Simulation summary

Crystal & Symmetry & Case & Functional & Result & measured \\
\hline
SnMg$_2$PBr$_3$ & P4/mmm & - & LDA & E$_f$ -1.02 eV/atom & - \\
Ge$_3$Si$_{13}$ & Cm & - & PBE & V/N 21.1 Å³ per atom & - \\
α-germanium telluride & - & uniaxial [11$\bar{2}$0] strain of +1% & PET-MAD-S 1.6 (machine-learned potential) & strain-induced change in total energy 0.531 meV atom⁻¹; uniaxial stress (+ tensile, − compressive) 0.601 GPa & - \\
cubic barium zirconate & - & at 4 gigapascals & PBE & V/N 15.0 Å³ per atom & BaZrO3 (Pm-3m) at ambient pressure: volume = 14.73 Å³/atom (diffraction) \\